Computed values

Formula & Space group & Method & Bulk modulus [GPa] & lab value \\
\hline
KFe4Si3O12 & P1 & r²SCAN+U & 59 & - \\
Cu$_5$V$_2$O$_{10}$ & P-1, No. 2 & r²SCAN+U & 67 & - \\
irarsite (IrAsS) & P2$_1$3, No. 198 & r2SCAN & 182 & - \\
cubic BAs & F-43m, No. 216 & r2SCAN & 141 & bulk modulus 148 GPa (zinc blende) \\